DFT results

Formula, Symmetry, System, Functional, Remark, Result, expt.
Ru2Ni2CuAl5, P2/m, +2.4% uniaxial strain along [001], revTPSS, -, density of states within about 0.2 eV of the Fermi energy 0.330 states/eV per atom, -
PdNi3SiGe3, No. 6, +3.6% uniaxial strain along [100], LDA, -, density of states within about 0.2 eV of the Fermi energy 0.321 states/eV per atom; uniaxial normal stress (compression negative) 3.841 GPa, -
CuScAsCl, No. 160, -, LDA, -, density of states within about 0.2 eV of the Fermi energy 0.927 states/eV per atom; mean carrier speed at the Fermi energy 2.353 10⁵ m/s; largest on-site spin moment 0.000 Bohr magnetons, -
Zr4MgAlC2, P-6m2, -, PBEsol, -, density of states within about 0.2 eV of the Fermi energy 0.621 states/eV per atom, -
MoSiC2, No. 186, "+2% biaxial strain in the (0001) plane, other dimensions held", PW91, "doubtful: the average over energy may be far from the value at the Fermi level itself, and can even change the other way", density of states within about 0.2 eV of the Fermi energy 0.353 states/eV per atom, -
ReSSe, R3m, -, revTPSS, -, density of states within about 0.2 eV of the Fermi energy 0.673 states/eV per atom; mean carrier speed at the Fermi energy 3.611 10⁵ m/s, -
In3NSb2, P3m1, on the lattice of In3NAs2, r2SCAN, -, density of states within about 0.2 eV of the Fermi energy 0.169 states/eV per atom, -
InTiO3, Pm-3m, on the lattice of LaTiO3, PBEsol, -, density of states within about 0.2 eV of the Fermi energy 0.268 states/eV per atom, -
D03 Fe3Ni, -, at 9 GPa, LDA, -, density of states within about 0.2 eV of the Fermi energy 1.345 states/eV per atom; mean carrier speed at the Fermi energy 1.826 10⁵ m/s; degree of spin polarisation around EF -53.34 %; largest on-site spin moment 2.520 Bohr magnetons, -
Ni3Ga, No. 221, on the lattice of Ni3Si, PBE, -, density of states within about 0.2 eV of the Fermi energy 0.884 states/eV per atom; mean carrier speed at the Fermi energy 2.449 10⁵ m/s; degree of spin polarisation around EF -41.27 %; Voigt–Reuss–Hill shear modulus 94.14 GPa; E_VRH 250.4 GPa; elastic stiffness c11 311.1 GPa, unstrained Ni3Ga (Pm-3m): C11 = 191.1 GPa (rectangular parallelepiped resonance)
TaC (tantalum(IV) carbide), No. 225, on the lattice of ZrC, LDA, -, density of states within about 0.2 eV of the Fermi energy 0.368 states/eV per atom; mean carrier speed at the Fermi energy 8.539 10⁵ m/s, -
InSb (indium monoantimonide), No. 129, -, vdW-DF-cx, doubtful, density of states within about 0.2 eV of the Fermi energy 0.333 states/eV per atom; mean carrier speed at the Fermi energy 6.282 10⁵ m/s, -